First-principles data

C15 Cr2Ta by HSE06 hybrid DFT → bulk modulus 276 GPa
As2B4NP [P-4m2, No. 115] by MACE-MPA-0 (machine-learned potential) (remark: doubtful: it relaxed to a cell whose proportions differ from the given one's by over 8%) → bulk modulus 174 GPa
Mn3Sn [Pm-3n, No. 223] by HSE06 hybrid DFT (remark: not the ground state) → bulk modulus 61 GPa [measured: Mn3Sn (hexagonal kagome, antiferromagnetic, P63/mmc): bulk modulus = 64.5 GPa (single crystal, 300 K, resonant ultrasound spectroscopy)]
Ag2Co2GaSb [P-6m2, No. 187] by MACE-MPA-0 (machine-learned potential) → bulk modulus 110 GPa
Hf4MnPd3 [P4/mmm, No. 123], constrained to the Ti4MnPd3 lattice by PET-OMat-S (machine-learned potential) → bulk modulus 271 GPa
CoGeRuZr [P-43m, No. 215] by MACE-MPA-0 (machine-learned potential) → bulk modulus 207 GPa
BaFeLaO6Sn [Pc, No. 7], constrained to the SrLaFeSnO6 lattice by HSE06 hybrid DFT → bulk modulus 190 GPa
ZrGaAl2 [P4/mmm] by DFT-LDA → bulk modulus 112 GPa
AuTl [Pnma, No. 62] by HSE06 hybrid DFT → bulk modulus 44 GPa
BiS2Tl [R3m, No. 160] by PET-OMat-S (machine-learned potential) → bulk modulus 33 GPa [measured: BiS2Tl (R-3m): bulk modulus = 37.65 GPa (powder, equation of state under pressure)]
SnTe3 [P4/nmm, No. 129] by DFT (PBEsol) → bulk modulus 52 GPa
TaRh6Ga [P4/mmm] by PET-OMat-S (machine-learned potential) → bulk modulus 220 GPa
InLa2Pd6 [P-3m1, No. 164] by r2SCAN meta-GGA → bulk modulus 104 GPa
Ag4Ca5Pd [P4/mmm, No. 123] by DFT (PBEsol) → bulk modulus 45 GPa
Lu3O [P63/mcm, No. 193] by DFT (PBEsol) → bulk modulus 76 GPa
CdPd2 [C2/m, No. 12], constrained to the Pd2In lattice by r2SCAN meta-GGA → bulk modulus 130 GPa